At the LDA level, MgAgAs-type PtTiGe (+1.5% uniaxial strain along [110]) shows a cell volume per atom of 17.1 Å3/atom.

According to HSE06+D3, C4H4Cl2 (P-1, triclinic) (at 6 GPa) has a cell volume per atom of 10.2 Å3/atom.

According to GGA-PBEsol, NbV2B4 (Immm, orthorhombic) has a cell volume per atom of 9.0 Å3/atom.

According to rev-vdW-DF2, Pt2NbSSe5 (Cm, monoclinic) has a cell volume per atom of 21.4 Å3/atom.

According to r2SCAN+rVV10, SnWSSe3 (Cm, monoclinic) has a cell volume per atom of 24.1 Å3/atom.

At the LDA level, chalcopyrite copper aluminium disulphide (I-42d, tetragonal) shows a cell volume per atom of 17.6 Å3/atom. Experimentally, it has a volume of 18.57 Å³/atom (diffraction).

According to r2SCAN+rVV10, Rh3LaB (Pm-3m, cubic) has a cell volume per atom of 15.4 Å3/atom. Experimentally, Rh3LaB (Pm-3m) has a volume of 15.42 Å³/atom (diffraction).

According to SCAN+rVV10, Sn (elemental tin) (P43212, tetragonal) has a cell volume per atom of 30.3 Å3/atom. Experiment gives Sn (I41/amd) a volume of 27.05 Å³/atom (diffraction).

According to HSE, CdIn2O4 (P-42m) has a cell volume per atom of 17.6 Å3/atom. Experiment gives CdIn2O4 (Fd-3m) a volume of 13.75 Å³/atom (diffraction).

At the optB88-vdW level, IrPtBaGe2 (I-4m2, tetragonal) shows a cell volume per atom of 22.1 Å3/atom.

According to GAM, VBaBr6 (R-3, rhombohedral) (remark: doubtful: it relaxed to a cell whose proportions differ from the given one's by over 8%) has a cell volume per atom of 33.5 Å3/atom.

At the sX-LDA level, SnPbLi2 (F-43m, cubic) shows a cell volume per atom of 23.5 Å3/atom.